{"compound": "Mg₂AsTe₂", "space_group": "P6₃/mmc, No. 194", "system": "at 1.5 GPa", "method": "TPSS", "mean atomic volume [Å³ per atom]": 24.6}
{"compound": "Ga₂PSb", "space_group": "P4̄m2, No. 115", "system": "P-4m2 order with 17% unlike pairs", "method": "r²SCAN", "E − E(P4̄m2 order, 33% unlike pairs) [meV/atom]": -4.497}
{"compound": "HfCoNiSi₂", "space_group": "I4̄m2, No. 119", "system": "+3.6% shear strain between [001] and [110]", "method": "PBEsol", "net spin moment [μ_B/atom]": 0.08}
{"compound": "LaYAl₂O₆", "space_group": "R32, No. 155", "system": "at 8 GPa", "method": "RPBE", "computed energy band gap [eV]": 4.60}
{"compound": "Al2O3", "space_group": "R-3", "system": "+2% uniaxial strain along [0001]", "method": "rigid-ion Morse (force field)", "ΔE vs. the undeformed cell [meV/atom]": 3.476, "σ (uniaxial, tension positive) [GPa]": 6.425}
{"compound": "Ta₅VN₃", "space_group": "Cm, No. 8", "method": "MACE-MPA-0 (machine-learned potential)", "bulk elastic modulus [GPa]": 294}
{"compound": "wurtzite H₄NF", "method": "revPBE+D3(BJ)", "mean atomic volume [Å³ per atom]": 10.2, "measured": "volume = 10.17 Å³/atom (diffraction)"}
{"compound": "Ag2Sn", "space_group": "R-3m", "method": "r²SCAN", "density of electronic states g(E) within roughly 0.2 eV on either side of the Fermi level [states/eV per atom]": 0.272, "Fermi velocity averaged over the Fermi surface [10⁵ m/s]": 11.71}